Calculated properties

With r2SCAN meta-GGA, we obtain for Ti₂CoAl₃ (space group P4mm, no. 99) (P = 7.5 GPa) an electronic density of states near the Fermi level (within about 0.2 eV) of 0.694 states/eV per atom.
Calculations on SrZrN₂ (space group R3̄m, no. 166) (-1.6% equibiaxial strain in (0001)) with HSE06@PBE yield a calculated energy band gap of 1.20 eV.
With DFT (PBEsol), we obtain for ordered HfSnS₃.₅Se₀.₅ (space group Cm, no. 8) (+1% equibiaxial strain in (001)) a unit-cell edge length a of 12.84 Å, a lattice parameter b of 7.323 Å, a c of 7.288 Å, a theoretical density of 5.296 g/cm³, an avg. NN distance rNN of 2.542 Å and a shortest Se–neighbor distance in the first coordination shell of 2.669 Å.
Calculations on Co3Fe (space group Pm-3m) with optB88-vdW (remark: doubtful) yield a mean carrier speed at the Fermi energy of 2.994 10⁵ m/s.
Calculations on Fe₄Co₄CN (space group P4/mmm, no. 123) with DFT (PBEsol) yield a calculated energy band gap of 0.00 eV.
With SevenNet-0 (machine-learned potential), we obtain for Rb₄GeS₄ (space group P4̄3m, no. 215) an incompressibility of 10 GPa.
With DFT (PBEsol), we obtain for Fe13Mn3 (space group P4/mmm) (+1.5% biaxial strain in the (001) plane, other dimensions held) an electronic density of states near the Fermi level (within about 0.4 eV) of 1.121 states/eV per atom, a spin polarization around the Fermi energy of 42.54 %, a maximum atom-resolved spin moment of 2.272 μ_B, an E_strained − E_unstrained of 7.291 meV/atom and a mean biaxial stress (tension positive) of 7.100 GPa.
Calculations on gray As (space group R-3m) with DFT (PBE) yield a maximum zone-centre phonon frequency ω_max of the modelled cell of 248.4 cm-1.
Calculations on ordered Rb₀.₅Li₀.₅TaO₃ (space group Pmm2, no. 25) (uniaxial ε_[100] = +2%, ε⊥ = 0) with DFT (PBEsol) yield an avg. NN distance rNN of 2.030 Å, a shortest Li–neighbor distance in the first coordination shell of 1.983 Å and a distance from Li to its farthest first-shell neighbor of 2.102 Å.
Calculations on HfZr2SnS8 (space group C2/m) with SCAN (remark: doubtful: the gap is so narrow that the bands may be crossed or inverted) yield a calculated minimum direct band gap of 0.112 eV.
With SevenNet-0 (machine-learned potential), we obtain for Na6PBi (space group R-3m) (+1.2% biaxial strain in the (0001) plane) an E_strained − E_unstrained of 1.080 meV/atom and a mean biaxial stress (tension positive) of 0.559 GPa.
With SevenNet-l3i5 (machine-learned potential), we obtain for Ca₆MgTl (space group R3̄m, no. 166) ((0001)-plane biaxial strain: +3%, cell clamped out of plane) an E_strained − E_unstrained of 8.459 meV/atom and a mean biaxial stress (tension positive) of 1.218 GPa.
Calculations on YLuO3 (space group P-3m1) with DFT (PBEsol) (remark: without LO-TO splitting) yield a maximum zone-center phonon frequency (no LO-TO splitting) of 558 cm-1.
Calculations on cubic PbVO3 (space group Pm-3m) (no spin) with DFT (PBE) yield a unit-cell edge length a of 3.898 Å, a theoretical density of 8.585 g/cm³ and an avg. NN distance rNN of 2.110 Å.
With RPBE, we obtain for a two-dimensional crystal of CrGaS₂Cl₂ a maximum atom-resolved spin moment of 3.096 μ_B.
With RPBE, we obtain for BaSrZrNbO₆ (space group F4̄3m, no. 216) (-0.8% equibiaxial strain in (110)) an electronic density of states near the Fermi level (within about 0.2 eV) of 0.203 states/eV per atom.
Calculations on InB₇N₈ (space group Amm2, no. 38) (P = 1 GPa) with PBE0@PBE yield a calculated energy band gap of 3.13 eV.
With r2SCAN meta-GGA, we obtain for Be2Si (space group Fm-3m) (-1% biaxial strain in the (001) plane) a volume per atom of 12.2 Å³ per atom.
With r2SCAN meta-GGA, we obtain for LiMnF3 (space group R-3) (-1.5% biaxial strain in the (11-20) plane) a magnetic moment per atom of 0.00 μB/atom.
With PET-MAD-S 1.6 (machine-learned potential), we obtain for ordered Cd₀.₅Hg₀.₅Se₀.₅Te₀.₅ (space group P3m1, no. 156) a polycrystalline shear modulus in the Voigt-Reuss-Hill approximation of 11.26 GPa, a VRH Young's modulus of 30.99 GPa, an elastic stiffness constant C11 of 57.40 GPa, an elastic stiffness constant C12 of 35.18 GPa, an elastic stiffness constant C13 of 28.66 GPa and an elastic stiffness constant C33 of 74.45 GPa.
With DFT-LDA, we obtain for lithium tellurite (space group Cc, no. 9) (-1% equibiaxial strain in (100)) a hole effective mass (harmonic mean over directions) of 1.890 m_e, an E_strained − E_unstrained of 1.160 meV/atom and a mean biaxial stress (tension positive) of -1.164 GPa.
Calculations on zincblende gallium antimonide (space group F4̄3m, no. 216) ((110)-plane biaxial strain: +1.5%, cell clamped out of plane) with DFT (PBEsol) (remark: without LO-TO splitting) yield a maximum zone-center phonon frequency (no LO-TO splitting) of 219 cm-1. Experiment gives GaSb (F-43m) a highest zone-centre phonon of 226 cm⁻¹ (by Raman scattering, on a bulk sample).
With DFT (PBE), we obtain for fcc gold an incompressibility of 140 GPa. In experiments on Au (Fm-3m), the bulk modulus is 171 GPa.
Calculations on h-gallium telluride with PBE+D3(BJ) (remark: without LO-TO splitting) yield a maximum zone-center phonon frequency (no LO-TO splitting) of 281 cm-1. Experimentally, GaTe (P63/mmc) has a highest zone-centre phonon of 287 cm⁻¹ (by Raman spectroscopy, on a film).